PbSi₄C [Imm2] (-2.4% [010] uniaxial strain) was studied in HISS, where its calculated bandgap energy equals 0.00 eV.
Within BLYP, NbRh₇ [Fm3̄m] is found to have a D(E) averaged from about 0.2 eV below to about 0.2 eV above EF of 1.186 states/eV per atom.
MoB3 [R-3m] (+0.8% biaxial strain in the (0001) plane) was studied in HSE12s, where its D(E) averaged from about 0.2 eV below to about 0.2 eV above EF equals 0.098 states/eV per atom, its strain energy Es equals 2.264 meV/atom and its average in-plane stress (tensile positive) equals 5.070 GPa.
Within HSE06 hybrid DFT, Sr₃CaN₂F₂ [R3̄m] is found to have an isotropic shear modulus μ (Hill approximation) of 40.00 GPa, a VRH-averaged elastic modulus E of 98.89 GPa, a frequency of the highest optical mode at Γ in the computed cell of 485.2 cm⁻¹, a ν_VRH of 0.236, a polycrystalline P-wave velocity of 5.244 km/s and a transverse acoustic velocity vT in polycrystalline form of 3.083 km/s.
LaLuScCu₃ [I4/mmm] was studied in r2SCAN meta-GGA, where its lowest optical phonon frequency at Γ (imaginary shown as negative) equals 28.79 cm⁻¹.
Ta₃Ir₂NiZnAl₂ [Amm2] was studied in MS-B86bl (remark: doubtful: the cell isn't fully relaxed), where its calculated bandgap energy equals 0.00 eV.
Measurements on unstrained TiIr (P4/mmm) find a volume of 15.21 Å³/atom (diffraction). Within optB86b-vdW, TiIr [Cmmm] (under biaxial strain of -0.75% in the (001) plane) is found to have a volume of 14.7 Å³ per atom.
Ag₂HgCl₂Br₂ [C2] was studied in DD-PBE0, where its calculated Eg (direct) equals 3.301 eV.
BaSrAg₄Ge₂Si₂ [Amm2] (under biaxial strain of +4.5% in the (001) plane) was studied in GGA-PBEsol, where its D(E) averaged from about 0.2 eV below to about 0.2 eV above EF equals 0.354 states/eV per atom and its average in-plane stress (tensile positive) equals 4.176 GPa.
Al₃AsSb₂ [P3̄m1] was studied in GGA-PBEsol, where its volume equals 21.4 Å³ per atom.
Nb₃Mo₃AgAl [R3] was studied in r2SCAN meta-GGA, where its D(E) averaged from about 0.2 eV below to about 0.2 eV above EF equals 1.002 states/eV per atom.
Nb5Mo3 [P4/mmm] (at 1.5 GPa) was studied in HSE06 hybrid DFT, where its lowest optical phonon frequency at Γ (imaginary shown as negative) equals 44.80 cm⁻¹.